{"compound": "In₂PAs", "space_group": "P4̄m2, no. 115", "method": "GGA-PBEsol", "volume [Å³/atom]": 26.7}
{"compound": "ZrHf2C3", "space_group": "P-3m1", "method": "GGA-PBEsol", "volume [Å³/atom]": 12.4}
{"compound": "HfPtSi", "space_group": "F4̄3m, no. 216", "measured": "HfPtSi (Pnma): volume = 15.91 Å³/atom (diffraction)", "method": "revTPSS", "volume [Å³/atom]": 18.3}
{"compound": "Ti2NbB6", "space_group": "R-3m", "method": "GGA-PBEsol", "volume [Å³/atom]": 8.6}
{"compound": "wurtzite ZnSe", "measured": "volume = 22.39 Å³/atom (diffraction)", "method": "PET-MAD-S 1.6 (machine-learned potential)", "volume [Å³/atom]": 22.8}
{"compound": "L10 AuCu", "space_group": "P4/mmm", "measured": "volume = 14.39 Å³/atom (diffraction)", "method": "GGA-PBEsol", "volume [Å³/atom]": 14.2}
{"compound": "In₃GaP₄", "space_group": "P4̄3m, no. 215", "method": "GGA-PBEsol", "volume [Å³/atom]": 24.0}
{"compound": "Cu3Au-type Pt₃Sn", "measured": "volume = 16.00 Å³/atom (diffraction)", "method": "optB88-vdW", "volume [Å³/atom]": 17.2}